Simulation summary

Experiment gives BaS2 (C2/c) a band gap of 2.7 eV (film, 295 K, optical transmission).
Task: estimate the DD-PBE0 result for barium disulfide (space group No. 71) (+3.6% biaxial strain in the (010) plane).
Answer: calculated band-gap energy 2.54 eV